formula, symmetry, system, measured, method, remark, result
Heusler FeCo2Ge, Fm-3m, "Pd substituting for Co, 1 in 16", -, DFT-r2SCAN, -, spin polarization around the Fermi energy -29.23 %; net spin magnetic moment per cell 48.8 μ_B; highest spin magnetic moment among all atomic sites 3.193 μ_B
tetragonal intermetallic Au4Ag3Al, P4/mmm, "neutral silver antisite on the gold site (13-fold site), vs. pure elements, 32 atoms/cell", -, r²SCAN+D3(BJ), doubtful: it includes the strain energy of another functional's geometry, ΔE_f 0.3 eV
hexagonal manganese platinum germanide (MnPtGe), P-6m2, "(11-20) surface, film 6.4 angstroms in thickness", -, DFT-PBEsol, -, magnetic moment per atom 1.3 μB per atom
orthorhombic intermetallic MoCr, Cmmm, "(010) surface, film 6.4 angstroms in thickness", -, DFT-PBEsol, doubtful, mean nearest-neighbour distance 2.517 angstrom; geometric slab thickness excluding atomic radii 4.329 angstrom; minimum distance between any two atoms 2.457 angstrom
wurtzite-stannite copper cadmium germanium sulfide, Pmn21, "cadmium-site bismuth, site fraction 1/4", "undoped Cu2CdGeS4 (orthorhombic wurtzite-like, Pmn21): band gap 2.05 eV (quoted from earlier experiment)", HISS, doubtful, calculated largest E_g near the Fermi energy 1.218 eV
tetragonal intermetallic Pt4Cu3, I4/mmm, "(100) surface, film 5.4 angstroms in thickness", -, DFT-PBEsol, -, E_surf 2.0 J/m2
orthorhombic intermetallic Ca2Zn3InGa4, C222, -, -, BLYP, -, density of electronic states g(E) within roughly 0.4 eV on either side of the Fermi level 0.308 states/eV per atom
monoclinic In2Ga2S5Se, C2, -, -, PET-OMat-S (machine-learned potential), -, bulk modulus B_0 71 GPa
In4AlN5, Cm, "(010) surface, 5.1 Å film", -, r²SCAN+D3(BJ), -, E_surf 1.9 J/m2
rhombohedral Ga5PAs3Sb, R3m, -, -, PET-OMat-S (machine-learned potential), -, lowest zone-centre optic mode frequency (negative when imaginary) 38.29 1/cm
orthorhombic GeSi3C3Sn, Amm2, "carbon-site boron (4-fold site), site fraction 1/12", -, DFT (LDA), -, density of electronic states g(E) within roughly 0.4 eV on either side of the Fermi level 0.069 states/eV per atom
SrPd3P, Pm, -, -, DFT-PBEsol, -, density of electronic states g(E) within roughly 0.4 eV on either side of the Fermi level 0.406 states/eV per atom
Y5GeTe4, -, "(001) film, about 9 Å thick, with Sc for the outermost Y", -, DFT-PBEsol, -, density of electronic states g(E) within roughly 0.2 eV on either side of the Fermi level 0.554 states/eV per atom
triclinic SiAsS, P-1, "two-dimensional (2D) nanosheet, 2-layer-thick film", -, r²SCAN+D3(BJ), -, ionization potential 5.6 eV
PdAu6In2, C2/m, "(001) surface, 8.0 Å film", -, DFT-r2SCAN, -, mean nearest-neighbour distance 2.740 angstrom; geometric slab thickness excluding atomic radii 6.454 angstrom; minimum distance between any two atoms 2.719 angstrom
tetragonal intermetallic Ta5VSn2, P-4m2, "vanadium-site molybdenum, site fraction 1/4", -, DFT (LDA), -, density of electronic states g(E) within roughly 0.4 eV on either side of the Fermi level 1.056 states/eV per atom
orthorhombic intermetallic Rb3AuSn4, Pmmn, "(001) surface, film 13.1 angstroms in thickness", -, DFT (LDA), -, ionization potential 3.3 eV
orthorhombic cobalt phosphosulphide, Pmn21, -, -, PET-OMat-S (machine-learned potential), -, G_Hill 103.6 GPa; Hill Young's modulus E_H 251.0 GPa; ν (Hill average) 0.211; polycrystalline longitudinal elastic wave velocity v_l 7.551 km s⁻¹; polycrystalline transverse sound velocity 4.568 km s⁻¹; elastic Debye temperature θ_D 629.8 K
Sn2Si6C5Ge3, Pm, -, -, DFT-PBEsol, -, density of electronic states g(E) within roughly 0.4 eV on either side of the Fermi level 0.187 states/eV per atom
orthorhombic In4Bi2SeS, F222, -, -, BEEF-vdW, -, density of electronic states g(E) within roughly 0.4 eV on either side of the Fermi level 0.330 states/eV per atom
tetragonal intermetallic PdAgZn2, P4/mmm, -, -, DFT-PBEsol, -, cell length a 2.946 angstrom; cell length c 6.661 angstrom
orthorhombic indium gallium aluminum antimonide (In2Ga4AlSb7), Imm2, -, -, DFT-PBEsol, -, calculated highest occupied to lowest unoccupied eigenvalue gap 0.000 eV
orthorhombic intermetallic NbCo3, Pmmn, "(100) surface, film 8.2 angstroms in thickness", -, DFT-r2SCAN, -, E_vac − E_F 4.6 eV
triclinic intermetallic Pt2Pd13, P-1, -, -, DFT (LDA), -, density of electronic states g(E) within roughly 0.4 eV on either side of the Fermi level 1.746 states/eV per atom
InGa3AlSb5, P1, "neutral Al-on-Ga antisite (site 1 of 3), 30-atom cell, from the pure elements", -, DFT-HSE06, doubtful: it includes the strain energy of another functional's geometry, ΔE_f -0.1 eV
triclinic TiGeSe6, P-1, "titanium-site vanadium, site fraction 1/4", -, r²SCAN+D3(BJ)-ATM, -, net spin magnetic moment per cell 1 μ_B; highest spin magnetic moment among all atomic sites 1.217 μ_B
triclinic CoSeBr, P-1, "selenium-site phosphorus, site fraction 1/12", -, rVV10, -, net spin magnetic moment per cell 1 μ_B; highest spin magnetic moment among all atomic sites 0.320 μ_B
tetragonal intermetallic BaIr2GaSn, P4/nmm, "neutral iridium antisite on the tin site, vs. pure elements, 30 atoms/cell", -, PET-MAD-S 1.6 (machine-learned potential), -, ΔE_f 1.4 eV
monoclinic HfGeN2O, Cc, "(010) surface, film 9.3 angstroms in thickness", -, DFT-HSE06, "doubtful: the cells may differ in a second way, such as a distortion that only some of them made, so their differences needn't come from the stated change", CBM depth below vacuum 2.4 eV
tetragonal intermetallic Ti5RhCo4, P4/mmm, "(110) surface, film 8.3 angstroms in thickness", -, DFT-PBEsol, doubtful, density of electronic states g(E) within roughly 0.2 eV on either side of the Fermi level 0.933 states/eV per atom; highest spin magnetic moment among all atomic sites 0.117 μ_B
tetragonal intermetallic ScIr2In, P4/mmm, "neutral vacancy on the iridium sublattice, vs. pure elements, 32 atoms/cell", -, AM05, doubtful: it includes the strain energy of another functional's geometry, ΔE_f 1.4 eV
La8AsP3Te4, R-3m, "neutral P interstitial, 32-atom cell, from the pure elements", -, DFT-PBEsol, -, ΔE_f 1.3 eV